First-principles data

PdHg₂Zn (Pmm2) / DFT-PBE / volume 18.7 Å³/atom
In₃GaP₄ (Amm2) / DFT-PBEsol / transverse speed of sound in a polycrystal 2.770 km/s / elastic Debye temperature 318.5 K
alpha-CsPbI3 (Pm-3m) / HSE06@PBE / calculated smallest direct gap 1.724 eV
galena (PbS), [001] axis strained uniaxially by +1.2% / PET-OMat-S (machine-learned potential) / energy relative to the unstrained cell 1.302 meV/atom / uniaxial stress, positive in tension 1.274 GPa
NaCuPdH₄ (I4̄m2) / DFT (LDA) (remark: doubtful) / density of states within about 0.2 eV of the Fermi level 0.069 states/eV per atom
rock-salt GaN (Fm-3m), -0.8% uniaxial strain along [111] / DFT-r2SCAN / mean electron effective mass 0.24 m_e; vs expt.: unstrained GaN (phase not stated): electron mass 0.2 m_e (isotropic, conduction band minimum)
GeSi₃C₄ (R3m) / PET-MAD-S 1.6 (machine-learned potential) / formation energy 0.61 eV/atom
VO₂ (Pnma) / DFT-PBE / volume 16.1 Å³/atom; vs expt.: VO2 (P21/c): volume 9.84 Å³/atom (diffraction)
Co₂AlGa (Fm3̄m) / DFT-r2SCAN / volume 11.4 Å³/atom
CdMnSSe (R3m), +2% (0001) biaxial strain / DFT-PBEsol / density of states within about 0.4 eV of the Fermi level 0.137 states/eV per atom / largest spin moment on one atom 4.176 μB / energy relative to the unstrained cell 5.374 meV/atom / mean in-plane stress, positive in tension 2.258 GPa
GeSiO4 (P-421m) / DFT-r2SCAN / mean electron effective mass 0.37 m_e
CoPd₃GeSi₃ (Pm), at a pressure of 2 GPa / PET-MAD-S 1.6 (machine-learned potential) / volume 14.0 Å³/atom
CdTe / DFT-PBE / density 5.474 g/cm³ / mean distance to the nearest neighbour 2.870 Å / lattice constant a 6.628 Å / mean distance from the Te site to its 4 nearest neighbours 2.870 Å; vs expt.: density 6 g/cm³ (300 K), a = 6.482 Å (zinc blende)
Zr₃NbC₄ (R3̄m), uniaxially strained by +2.4% along [11̄00], zero transverse strain / vdW-DF-cx / calculated band gap 0.00 eV
MgZn₂O₃ (Cm), [010] axis strained uniaxially by -2% / rigid-ion Morse (force field) / energy relative to the unstrained cell 1.507 meV/atom / uniaxial stress, positive in tension -2.080 GPa
RuTe2 (Pa-3) / DFT-PBE / lattice constant a 6.461 Å / density 8.775 g/cm³ / mean distance to the nearest neighbour 2.674 Å; vs expt.: a = 6.36 Å (C2 (pyrite type)), density 9.066 g/cm³ (pyrite)
cubic SrTiO₃ (Pm3̄m), shear strain of +2.25% between the [110] and [001] directions / DFT-PBE (remark: without LO-TO splitting) / highest zone-center phonon frequency 519 cm-1; vs expt.: unstrained SrTiO3 (cubic perovskite, Pm-3m): highest zone-centre phonon 546 cm⁻¹ (earlier experimental reports)
La3Ti2N3O4 (Immm), on the lattice of La3Sn2N3O4 / DFT-PBE / mean distance to the nearest neighbour 2.209 Å / mean distance from the Ti site to its 6 nearest neighbours 2.104 Å
Be (P63/mmc) / DFT-PBEsol / density of states within about 0.2 eV of the Fermi level 0.067 states/eV per atom
Hf8C5 (R-3m) / SevenNet-l3i5 (machine-learned potential) (remark: without LO-TO splitting) / highest zone-center phonon frequency 642 cm-1
InSb (R-3m) / DFT (LDA) / density of states within about 0.2 eV of the Fermi level 0.566 states/eV per atom / mean Fermi velocity 11.80 10⁵ m/s
MgGeNP (P3m1), +2% uniaxial strain along [11-20] / PET-OMAD-S+D3(BJ) (machine-learned potential) / energy relative to the unstrained cell 2.709 meV/atom / uniaxial stress, positive in tension 2.653 GPa
Co₄InBi (P6̄m2) / DFT-r2SCAN / formation energy 0.49 eV/atom
Li₂Au₃Cl₆ (C2/m) / r2SCAN+D4 (remark: doubtful: the average over energy may be far from the value at the Fermi level itself, and can even change the other way) / density of states within about 0.4 eV of the Fermi level 0.350 states/eV per atom
Ta2NbMo2C5 (I4/mmm) / DFT-PBE / calculated band gap 0.00 eV
HfZrTiSiO8 (I-4m2), -1% biaxial strain in the (110) plane / MACE-MPA-0 (machine-learned potential) / volume 11.8 Å³/atom
Ca₂In₂O₅ (Ima2), -1% (001) biaxial strain / HSE06@PBE / calculated smallest direct gap 2.319 eV
HfMoSe₂Te₂ (P3m1) / SCAN / calculated band gap 0.00 eV
Ru (Fm3̄m) / DFT-PBEsol / density of states within about 0.2 eV of the Fermi level 1.049 states/eV per atom / mean Fermi velocity 6.917 10⁵ m/s
orthorhombic tridymite (SiO2) (C2221), -2.4% uniaxial strain along [100] / MACE-MPA-0 (machine-learned potential) / volume 15.3 Å³/atom; vs expt.: unstrained SiO2 (C2221): volume 15.08 Å³/atom (diffraction)
PbCdSSe (R3m), +1.5% (0001) biaxial strain / r2SCAN+rVV10 / strain normal to the (0001) plane -0.999 %
PbHgSe₂, two-dimensional crystal / DFT-PBEsol (remark: doubtful) / electron affinity 5.36 eV